{"compound": "Ni5InP", "space_group": "P4/mmm", "method": "DFT-LDA", "formation energy per atom [eV/atom]": -0.4}
{"compound": "C5H4N2Se2", "space_group": "P21/m", "method": "r2SCAN+D3(BJ)", "formation energy per atom [eV/atom]": 0.1}
{"compound": "iridium monosilicide (IrSi)", "space_group": "Pmmn", "method": "vdW-DF-cx", "remark": "doubtful: it includes the strain energy of another functional's geometry", "formation energy per atom [eV/atom]": -0.6, "lab value": "IrSi (Pnma): formation enthalpy = -128.8 kJ/mol, or -0.6675 eV/atom (powder, high-temperature direct synthesis calorimetry)"}
{"compound": "Ba3Lu2O6", "space_group": "I4/mmm", "method": "r2SCAN meta-GGA", "formation energy per atom [eV/atom]": -3.3}
{"compound": "Sn2MoSe2Te4", "space_group": "P3m1", "method": "r2SCAN+rVV10", "remark": "doubtful: it includes the strain energy of another functional's geometry", "formation energy per atom [eV/atom]": -0.1}
{"compound": "Al5NAs3Sb", "space_group": "Cm", "method": "HSE06 hybrid DFT", "remark": "doubtful: it includes the strain energy of another functional's geometry", "formation energy per atom [eV/atom]": -0.4}
{"compound": "AgPd2Zn", "space_group": "P4/mmm", "system": "started as P4/mmm", "method": "PET-MAD-S 1.6 (machine-learned potential)", "formation energy per atom [eV/atom]": -0.4}
{"compound": "Cd3HgS4", "space_group": "Pmm2", "method": "PET-OMat-S (machine-learned potential)", "formation energy per atom [eV/atom]": -0.5}
{"compound": "CaNi2Pd2Pb6", "space_group": "Amm2", "method": "PET-OMat-S (machine-learned potential)", "formation energy per atom [eV/atom]": -0.1}
{"compound": "UFe4C4", "space_group": "I4/m", "method": "r2SCAN meta-GGA", "remark": "doubtful: it includes the strain energy of another functional's geometry", "formation energy per atom [eV/atom]": 0.1}
{"compound": "Rb2LiAuH6", "space_group": "I4/mmm", "method": "MACE-MPA-0 (machine-learned potential)", "formation energy per atom [eV/atom]": -0.2}
{"compound": "Ti3Mo2C2N3", "space_group": "R3m", "method": "DFT-LDA", "remark": "doubtful: it includes the strain energy of another functional's geometry", "formation energy per atom [eV/atom]": -1.1}
{"compound": "LaTa2Si2", "space_group": "I4/mmm", "method": "r2SCAN meta-GGA", "formation energy per atom [eV/atom]": -0.6}
{"compound": "AgZnGaSe3", "space_group": "Cm", "method": "HSE06 hybrid DFT", "formation energy per atom [eV/atom]": -0.7}
{"compound": "Na2InBiI6", "space_group": "R3", "method": "r2SCAN meta-GGA", "formation energy per atom [eV/atom]": -1.0}
{"compound": "Ge2Bi2S2Te3", "space_group": "R3m", "method": "r2SCAN+rVV10", "formation energy per atom [eV/atom]": -0.2}
{"compound": "ScAg2GaS4", "space_group": "C2", "system": "C2 order", "method": "r2SCAN meta-GGA", "formation energy per atom [eV/atom]": -1.0}
{"compound": "InAu2Sb", "space_group": "P4/mmm", "method": "AM05", "remark": "doubtful: it includes the strain energy of another functional's geometry", "formation energy per atom [eV/atom]": -0.1}
{"compound": "HfSc3Zn8", "space_group": "P3m1", "method": "MACE-MPA-0 (machine-learned potential)", "formation energy per atom [eV/atom]": -0.3}
{"compound": "Co2FeSi", "space_group": "Fm-3m", "method": "PET-OMat-S (machine-learned potential)", "formation energy per atom [eV/atom]": -0.4, "lab value": "formation enthalpy = -154 kJ/mol (powder, 298 K, high-temperature direct synthesis calorimetry)"}
{"compound": "Mg2Sn2PAs3", "space_group": "Cc", "method": "MACE-MPA-0 (machine-learned potential)", "formation energy per atom [eV/atom]": -0.3}
{"compound": "V2Si", "space_group": "I4/mmm", "method": "GGA-PBEsol", "formation energy per atom [eV/atom]": -0.5}
{"compound": "carbon diselenide (CSe2)", "space_group": "P6_3/mmc", "method": "r2SCAN+rVV10", "formation energy per atom [eV/atom]": 1.7}
{"compound": "Sn2Se3Te", "space_group": "P3m1", "method": "LAK", "remark": "doubtful: it includes the strain energy of another functional's geometry", "formation energy per atom [eV/atom]": 0.0}
{"compound": "Sc6Zn5Si", "space_group": "Cmmm", "method": "GGA-PBEsol", "formation energy per atom [eV/atom]": -0.5}
{"compound": "HgCd4Se2Te3", "space_group": "R3m", "method": "SOGGA", "remark": "doubtful: it includes the strain energy of another functional's geometry", "formation energy per atom [eV/atom]": -0.3}
{"compound": "Cr4HfSe8", "space_group": "P-3m1", "method": "mBEEF", "remark": "doubtful: it includes the strain energy of another functional's geometry", "formation energy per atom [eV/atom]": -0.8}
{"compound": "MnNi6Al", "space_group": "P4/mmm", "method": "MS1", "remark": "doubtful: it includes the strain energy of another functional's geometry", "formation energy per atom [eV/atom]": -0.3}
{"compound": "ScNiLiAl", "space_group": "F-43m", "method": "RPA@r2SCAN", "formation energy per atom [eV/atom]": -0.4}
{"compound": "HfPdNiGa", "space_group": "F-43m", "method": "r2SCAN meta-GGA", "formation energy per atom [eV/atom]": -0.6}
{"compound": "Pb7Si4C3", "space_group": "R3m", "method": "GGA-PBEsol", "formation energy per atom [eV/atom]": 0.7}
{"compound": "La4PS7", "space_group": "P-4m2", "method": "HSE06 hybrid DFT", "formation energy per atom [eV/atom]": -1.9}